{"formula": "GaAlO3", "sg": "Cm, #8", "xc": "PW91", "atomic volume [Å³/atom]": 10}
{"formula": "Hf2ZrTiSi4", "sg": "Pm, #6", "case": "+0.8% biaxial strain in the (010) plane", "xc": "PET-OMAD-S (machine-learned potential)", "atomic volume [Å³/atom]": 17}
{"formula": "Zr3Nb2C5", "sg": "I4/mmm, #139", "case": "at 10 GPa", "xc": "PET-MAD-S 1.6 (machine-learned potential)", "atomic volume [Å³/atom]": 12}
{"formula": "InGaO3", "sg": "R-3, #148", "case": "+2% biaxial strain in the (0001) plane", "experiment": "unstrained InGaO3 (P63/mmc): volume = 11.42 Å³/atom (diffraction)", "xc": "DFT-PBE", "atomic volume [Å³/atom]": 12}
{"formula": "zincblende boron phosphide", "sg": "F-43m, #216", "experiment": "volume = 11.68 Å³/atom (diffraction)", "xc": "DFT-PBE", "atomic volume [Å³/atom]": 12}
{"formula": "cubic strontium titanate", "case": "+0.5% uniaxial strain along [001]", "experiment": "unstrained SrTiO3 (Pm-3m): volume = 11.91 Å³/atom (diffraction)", "xc": "PBEsol+U", "atomic volume [Å³/atom]": 12}
{"formula": "cesium hexafluorobismuthate", "sg": "R-3, #148", "experiment": "volume = 18.78 Å³/atom (diffraction)", "xc": "DFT-PBEsol", "atomic volume [Å³/atom]": 19}
{"formula": "ScTaO4", "sg": "Cmmm", "case": "-1.6% biaxial strain in the (001) plane", "xc": "MACE-MPA-0+D3(BJ) (machine-learned potential)", "atomic volume [Å³/atom]": 12}
{"formula": "rocksalt germanium selenide", "sg": "Fm-3m, #225", "case": "at 3 GPa", "experiment": "GeSe (Pnma) at ambient pressure: volume = 22.91 Å³/atom (diffraction)", "xc": "MACE-MPA-0 (machine-learned potential)", "atomic volume [Å³/atom]": 22}
{"formula": "alpha-Sn", "sg": "Fd-3m", "experiment": "volume = 34.19 Å³/atom (diffraction)", "xc": "DFT (LDA)", "atomic volume [Å³/atom]": 34}
{"formula": "InGaN2", "sg": "P3m1, #156", "xc": "GFN1-xTB (tight binding)", "atomic volume [Å³/atom]": 15}
{"formula": "Ba3Mo2O7", "sg": "I4/mmm, #139", "xc": "vdW-DF-cx", "atomic volume [Å³/atom]": 14}
{"formula": "WAu", "sg": "Pm-3m, #221", "xc": "DFT (r2SCAN)", "atomic volume [Å³/atom]": 17}
{"formula": "NaFeSn", "sg": "P6_3/mmc, #194", "xc": "DFT-PBE", "remark": "not the ground state", "atomic volume [Å³/atom]": 20}
{"formula": "La2FeScO6", "sg": "P4/mmm, #123", "xc": "DFT-PBEsol", "atomic volume [Å³/atom]": 12}
{"formula": "Rb2NaAgTi2O6", "sg": "C2", "xc": "DFT-PBEsol", "atomic volume [Å³/atom]": 15}
{"formula": "Ta2Se8I", "sg": "I422, #97", "xc": "PET-OMat-S (machine-learned potential)", "atomic volume [Å³/atom]": 28}
{"formula": "rhodium germanide", "sg": "Pnma, #62", "case": "+2.4% uniaxial strain along [100]", "experiment": "unstrained RhGe (Pnma): volume = 15.01 Å³/atom (diffraction)", "xc": "PET-OMAD-S (machine-learned potential)", "atomic volume [Å³/atom]": 15}
{"formula": "LiIn", "sg": "Fd-3m", "experiment": "volume = 19.53 Å³/atom (diffraction)", "xc": "PET-OMat-S (machine-learned potential)", "atomic volume [Å³/atom]": 20}
{"formula": "FeCo2Pt", "sg": "Fm-3m, #225", "xc": "DFT (r2SCAN)", "atomic volume [Å³/atom]": 13}
{"formula": "rocksalt silicon carbide", "sg": "Fm-3m, #225", "case": "+2% biaxial strain in the (001) plane", "experiment": "unstrained SiC (R3m): volume = 10.33 Å³/atom (diffraction)", "xc": "non-SCC DFTB (tight binding)", "atomic volume [Å³/atom]": 12}
{"formula": "β-molybdenum digermanide", "sg": "I4/mmm, #139", "experiment": "MoGe2 (Pnma): volume = 15.65 Å³/atom (diffraction)", "xc": "DFT-PBE", "atomic volume [Å³/atom]": 15}
{"formula": "SnSi3", "sg": "P3m1, #156", "case": "+0.8% uniaxial strain along [11-20]", "xc": "DFT (LDA)", "atomic volume [Å³/atom]": 23}
{"formula": "Hg2PBr", "sg": "R3m", "xc": "SevenNet-l3i5 (machine-learned potential)", "atomic volume [Å³/atom]": 32}